Simulation summary

1. α-AgGaO2 (R-3m), at 5 GPa: hybrid DFT (HSE06) cell volume per atom 11.7 Å3/atom; vs experiment: AgGaO2 (Pna21) at ambient pressure: volume = 13.59 Å³/atom (293 K, diffraction)
2. NbTi2AlB (P4/mmm): r2SCAN+SOC cell volume per atom 15.7 Å3/atom
3. half-Heusler LiZnAs (F-43m), -1% uniaxial strain along [110]: DFT (r2SCAN) cell volume per atom 17.1 Å3/atom
4. MgCdHg4Te6 (P3m1), +0.5% biaxial strain in the (0001) plane: hybrid DFT (HSE06) cell volume per atom 35.3 Å3/atom